Calculated properties

According to rev-vdW-DF2, ordered FeS0.5Se0.5 (P4/nmm) ((001) in-plane biaxial strain of +3%) (remark: doubtful) has a strain normal to the (001) plane of -3.438 %.

According to r²SCAN, Fe1 Mn1 Pt6 (P4/mmm) (+1.5% strain applied along the [110] axis) has a mean transverse strain of -0.477 %.

According to LDA, Hf1 Nb1 Si4 Ti2 (Pmmm) (at a pressure of 4 GPa) has a calculated band gap of 0.00 eV.

According to PET-OMat-S+D3(BJ) (machine-learned potential), magnesium orthosilicate (Mg2SiO4) (P-3m1) (ε_biax = +3% in the (10-10) plane, all other strains zero) has an energy relative to the unstrained cell of 17.86 meV/atom and a mean in-plane stress, positive in tension of 8.454 GPa.

At the GGA-PBE level, ordered Zr0.2Ti0.8N (Immm) (ε_biax = +2% in the (001) plane, all other strains zero) shows a density of states within about 0.2 eV of the Fermi level of 0.460 states/eV per atom, an energy relative to the unstrained cell of 15.01 meV/atom and a mean in-plane stress, positive in tension of 11.57 GPa.

At the WC level, Bi1 Ge1 Sb1 Se4 (I-4m2) (remark: doubtful: it includes the strain energy of another functional's geometry) shows a formation energy of -0.20 eV per atom.

At the GGA-PBEsol level, rock-salt magnesium selenide shows an energy relative to the zinc blende structure of -50.15 meV/atom.

According to GGA-PBEsol, ordered PbHf0.5Ti0.5O3 (Pmm2) (+1.5% strain applied along the [010] axis) has a calculated smallest direct gap of 2.248 eV.

According to SevenNet-l3i5 (machine-learned potential), Ge3 Sn4 Ta1 (P3m1) has an elastic constant C11 of 53.91 GPa, an elastic constant C12 of 39.08 GPa, an elastic constant C13 of 50.28 GPa, an elastic constant C33 of 84.29 GPa and an elastic constant C44 of -1.01 GPa.

According to rev-vdW-DF2, ordered CdS0.5Se0.5 (Amm2) has a density of 5.939 g/cm³, a mean distance to the nearest neighbour of 2.689 Å, a lattice constant a of 3.895 Å, a lattice constant b of 3.830 Å, a lattice constant c of 12.59 Å and a mean distance from the Cd site to its 5 nearest neighbours of 2.750 Å.

According to GGA-PBE, ordered Si0.5Ge0.5O2 (P21) ((001) in-plane biaxial strain of -3%) has a mean electron effective mass of 0.55 electron masses.

At the WC level, B2 nickel monoaluminide (at a pressure of 4 GPa) shows a density of states within about 0.2 eV of the Fermi level of 0.400 states/eV per atom and a mean Fermi velocity of 7.529 10⁵ m/s.

According to GGA-PBEsol, Bi1 Hf1 K1 O6 Sr1 (F-43m) (remark: doubtful) has a calculated smallest direct gap of 1.759 eV.

According to GGA-PBE, L10 NiCu (remark: without LO-TO splitting) has a highest zone-center phonon frequency of 274 cm⁻¹.

At the r²SCAN level, KVH3 (Pm-3m) (remark: doubtful) shows a mean electron effective mass of 1.21 electron masses.

At the r²SCAN level, β-magnesium pyrophosphate shows a mean distance from the P site to its 4 nearest neighbours of 1.532 Å.

In the lab, Au1 Ge1 Sc1 (P63mc) shows a = 4.308 Å (Guinier powder X-ray diffraction). According to GGA-PBE, Au1 Ge1 Sc1 (P63mc) has a lattice constant a of 4.368 Å, a lattice constant c of 6.911 Å, a density of 9.149 g/cm³ and a mean distance to the nearest neighbour of 2.698 Å.

At the WC level, CoH (Fm-3m) shows a net magnetic moment of 0.58 μB per atom.

According to GGA-PBE, Hf1 Nb2 Si4 V1 (Pmmm) (at a pressure of 20 GPa) has a density of states within about 0.2 eV of the Fermi level of 0.514 states/eV per atom.

According to PW91, C1 N1 Nb2 (Imma) has a density of states within about 0.4 eV of the Fermi level of 0.440 states/eV per atom.

At the GGA-PBEsol level, rhombohedral antimony (R-3m) (-1% strain applied along the [11-20] axis) (remark: doubtful: the average over energy may be far from the value at the Fermi level itself, and can even change the other way) shows a density of states within about 0.2 eV of the Fermi level of 0.079 states/eV per atom.

At the Stillinger-Weber (force field) level, ordered Hg0.2Cd0.4Zn0.4S (R3m) ((0001) in-plane biaxial strain of +1%) shows a volume of 23.0 Å³ per atom.

According to PBE+D3(BJ), beta-silver aluminate (at a pressure of 8 GPa) has an enthalpy relative to the I4mm structure of -734.3 meV/atom.

According to TPSS, C2 Ge1 Pb3 (Cmc21) (at a pressure of 4 GPa) has a density of states within about 0.4 eV of the Fermi level of 0.335 states/eV per atom.